Calculated properties

crystal & space group & system & measured & functional & remark & E_vac − EF [eV] \\
\hline
Sn2Cu & - & (001)-oriented slab, thickness ≈ 12 Å, In substituted for the outermost Sn & - & DFT (PBEsol) & - & 4.26 \\
ZnAu2MgBa(100) surface & #119 & 8.7 Å thick & - & r2SCAN meta-GGA & - & 3.29 \\
Sc2PAs(11-20) surface & #166 & 7.5 Å thick & - & SCAN+rVV10 & - & 4.26 \\
Cu6Au5Mn(001) surface & #71 & 11.8 Å thick & - & HSE06 hybrid DFT & - & 4.58 \\
Ti2Nb2CN3 & P4/mmm & (110) surface, 6.5 Å film & - & HISS & - & 2.79 \\
BaAs3 & P21/c & (110) surface, 9.9 Å film & - & DFT-LDA & - & 3.41 \\
Al3Co4Fe(110) surface & #123 & 6.0 Å thick & - & r2SCAN meta-GGA & doubtful & 4.93 \\
Ni3Pt(100) surface & #139 & 9.0 Å thick & - & r2SCAN+rVV10 & - & 5.15 \\
ZnNiCoTi(110) surface & #216 & 6.1 Å thick & - & DFT-LDA & - & 4.75 \\
In3Yb(111) surface & #221 & 13.2 Å thick & - & HSE06 hybrid DFT & - & 3.80 \\
Ni4Ta3(100) surface & #139 & 7.8 Å thick & - & vdW-DF-C09 & - & 3.61 \\
Sn6CuLa2(010) surface & #38 & 8.9 Å thick & - & DFT (PBEsol) & - & 3.95 \\
DyAl3 & - & (111) film, about 7 Å thick, with La for the outermost Dy & - & HSE06 hybrid DFT & - & 3.02 \\
HfZrC & P3m1 & (11-20) surface, 8.2 Å film & - & r2SCAN+SOC & - & 3.18 \\
cobalt(0001) surface & #166 & 6.7 Å thick & Co (hcp, P63/mmc): work function = 5.1 eV ((0001) face, 300 K, photoemission) & r2SCAN+rVV10 & - & 4.66 \\
AlZnPdTi(110) surface & #216 & 4.4 Å thick & - & optB86b-vdW & - & 4.57 \\
FeHf4 & - & (100)-oriented slab, thickness ≈ 12 Å, Sc substituted for the outermost Hf & - & DFT (PBEsol) & - & 3.37 \\
Ag2Pd(001) surface & #139 & 5.9 Å thick & - & SCAN+rVV10 & doubtful & 4.38 \\
Co2ZrP2(100) surface & #139 & 7.3 Å thick & - & DFT (PBEsol) & - & 4.58 \\
Zn2AgPd8 & - & (010)-oriented slab, roughly 10 angstroms thick, using the ordered phase's crystallographic axes, outermost palladium atoms replaced by platinum & - & DFT (PBEsol) & - & 5.36 \\
Zr2V3Ir & P63/mmc & (10-10) surface, 13.3 Å film & - & r2SCAN meta-GGA & - & 3.60 \\
AgIn5 & P4/mmm & (110) surface, 9.2 Å film & - & r2SCAN meta-GGA & - & 4.05 \\
Ga3InSe3S & - & Si incorporated on the Ga sublattice (next to 1 In, 1 S and 2 Se) in a sheet, 1/12 substitution & - & HSE06 hybrid DFT & doubtful & 3.77 \\
Cu5Co2(100) surface & #12 & 4.1 Å thick & - & HSE06 hybrid DFT & doubtful: the cells may be in different spin or electronic states, so their differences needn't come from the stated change & 4.42 \\
Sn3IrCa(100) surface & #107 & 9.5 Å thick & - & MVS & - & 4.06 \\
Sc2Hf2N3 & C2/m & (110) surface, 9.1 Å film & - & r2SCAN+SOC & - & 3.58 \\
Mo2ReS5Te & Cm & sheet, 1 layer & - & MS-PBEl & doubtful & 4.54 \\
Bi4Y5Se(100) surface & #87 & 9.7 Å thick & - & HISS & - & 3.42 \\
HfSc4Mg3(110) surface & #123 & 4.5 Å thick & - & DFT (PBEsol) & - & 3.35 \\
Fe8Co2Si & C2/m & (100) surface, 13.7 Å film & - & r2SCAN+rVV10 & - & 4.46 \\
InAgAuCa(110) surface & #216 & 7.3 Å thick & - & r2SCAN meta-GGA & - & 3.54 \\
Ga3PdRh2Sc3(10-10) surface & #189 & 18.6 Å thick & - & DFT (PBEsol) & - & 3.92 \\